Formula & Space group & Case & Method & Remark & Result & experiment \\
\hline
Ti-Al compound Ti$_{4}$Al$_{3}$ & P6/mmm & - & r2SCAN & - & lowest optical phonon at the zone centre (negative if imaginary) 168.3 cm⁻¹ & - \\
Ti-V-Mo compound Ti$_{2}$VMo$_{2}$ & R$\bar{3}$m & - & HSE06 & - & density of states within about 0.2 eV of the Fermi level 0.892 states/eV per atom & - \\
ZrS$_{2}$Br$_{2}$ & C2/m & +2% biaxial strain in the (001) plane, other dimensions held & r2SCAN+D3(BJ) & - & energy relative to the unstrained cell 5.717 meV/atom; mean in-plane stress, positive in tension 1.668 GPa & - \\
Ni-Pt-Al compound NiPt$_{3}$Al$_{8}$ & Pm$\bar{3}$m & - & PBEsol & doubtful & density of states within about 0.4 eV of the Fermi level 0.359 states/eV per atom & - \\
V$_{6}$IrGe (vanadium iridium germanide) & Pm$\bar{3}$ & - & rVV10 & - & density of states within about 0.2 eV of the Fermi level 1.130 states/eV per atom & - \\
CuZn$_{2}$Ge (copper zinc germanide) & P6$_{3}$/mmc & - & r2SCAN+rVV10 & doubtful: it includes the strain energy of another functional's geometry & formation energy 0.15 eV/atom & - \\
Ni3ZnC & Pm-3m & +1.6% biaxial strain in the (001) plane & CHGNet 0.3.0 (machine-learned potential) & without LO-TO splitting & highest zone-center phonon 382 cm-1 & - \\
β-CoGa & - & - & r2SCAN & - & lattice constant a 2.844 Å; density 9.289 g/cm³; mean distance to the nearest neighbour 2.463 Å; shortest distance from Co to its first shell of neighbours 2.463 Å; longest distance from Co to its first shell of neighbours 2.463 Å & a = 2.883 Å (diffraction) \\
Pt$_{6}$AuAs (platinum gold arsenide) & Fm$\bar{3}$m & on the lattice of Pt6AuSb & PBEsol & - & lowest optical phonon at the zone centre (negative if imaginary) -105.8 cm⁻¹ & - \\
Ga$_{4}$Al$_{3}$NP$_{6}$ & R3m & - & HSE06 & - & theoretical smallest direct gap 1.166 eV; hole mass (harmonic mean over directions) 0.304 m_e & - \\
LaBiFeAlO6 & R3 & - & PBEsol+SOC & not the ground state & magnetic moment 0.50 μB/atom & - \\
Ba$_{2}$IrO$_{3}$ (barium iridium oxide) & Immm & - & HSEsol & - & volume 16.8 Å³/atom & - \\
Zr-Ti compound ZrTi & P$\bar{3}$m1 & 2 + 2 superlattice & PBEsol & - & resistivity from phonons at 300 K (in the basal plane) 79.22 μΩ cm; resistivity from phonons at 300 K (along c) 116.3 μΩ cm; electron-phonon coupling constant λ 0.743; electrons' mean free path at 300 K 2.029 nm & - \\
In$_{5}$Al$_{2}$As$_{4}$P$_{3}$ & R3m & +4.5% shear strain between [1-100] and [0001] & HSE06 & without LO-TO splitting & highest zone-center phonon 438 cm-1 & - \\
Ta-Al-W compound TaAl$_{2}$W$_{3}$ & P4/mmm & - & r2SCAN & - & volume 15.7 Å³/atom & - \\
InAl2BP4 & R3m & at 16 GPa & PBEsol & - & change in volume -13.51 % & - \\
Ta-Ru compound TaRu$_{3}$ & P6$_{3}$/mmc & - & MACE-MPA-0 (machine-learned potential) & - & lowest optical phonon at the zone centre (negative if imaginary) 50.55 cm⁻¹ & - \\
NaLi$_{2}$Ag$_{3}$C$_{6}$ (sodium lithium silver carbide) & R32 & - & PBEsol & - & electron effective mass 0.36 m_e & - \\
CaCu$_{2}$Si (calcium copper silicide) & P6$_{3}$/mmc & - & PBEsol & - & bulk modulus 73 GPa & - \\
Sr-Pt-Al compound SrPtAl$_{3}$ & I4mm & - & sX-LDA & - & theoretical band gap 0.00 eV & - \\
La-Pt-Cu compound La$_{2}$PtCu$_{3}$ & Pmm2 & - & WC & - & density of states within about 0.4 eV of the Fermi level 0.628 states/eV per atom & - \\
In$_{2}$S (indium sulfide) & P$\bar{3}$m1 & - & RPA@r2SCAN & - & formation energy -0.39 eV/atom & - \\
Sc$_{2}$TiMgN (scandium titanium magnesium nitride) & P4/mmm & - & PBEsol & - & volume 16.6 Å³/atom & - \\
HfZrS3Se & Pm & -1% uniaxial strain along [001] & rVV10 & - & volume 23.6 Å³/atom & - \\
Nb-Ir-Al compound Nb$_{6}$IrAl & Pm$\bar{3}$ & - & AM05 & - & density of states within about 0.2 eV of the Fermi level 0.921 states/eV per atom & - \\
GeSiO$_{4}$ & Cmmm & +2% biaxial strain in the (001) plane & PBEsol & - & lowest optical phonon at the zone centre (negative if imaginary) 186.4 cm⁻¹; mean lattice thermal conductivity at 300 K 36.56 W/(m K); mean lattice thermal conductivity at 300 K with a single isotope of each element 37.84 W/(m K) & - \\
Ti$_{4}$AuAsO$_{2}$ & P$\bar{6}$m2 & - & MACE-MPA-0 (machine-learned potential) & doubtful: it relaxed to a cell whose proportions differ from the given one's by over 8% & volume 13.1 Å³/atom & - \\
Ta$_{4}$Al$_{3}$GaB$_{4}$ (tantalum aluminum gallium boride) & Cm & - & SG4 & - & formation energy -0.54 eV/atom & - \\
TaV2Mn & Immm & - & r2SCAN & - & density of states within about 0.2 eV of the Fermi level 0.652 states/eV per atom; mean Fermi velocity 4.280 10⁵ m/s & - \\
Bi$_{2}$Ge$_{2}$O$_{7}$ & C2/m & - & r2SCAN+D3(BJ)-ATM & - & electron effective mass 0.49 m_e & - \\
PbGe$_{2}$S$_{6}$ & Fdd2 & - & r2SCAN & - & bulk modulus 13 GPa & - \\
BaCa$_{2}$MgSi$_{2}$O$_{8}$ & P$\bar{3}$ & - & HSE06 & - & theoretical smallest direct gap 7.042 eV & - \\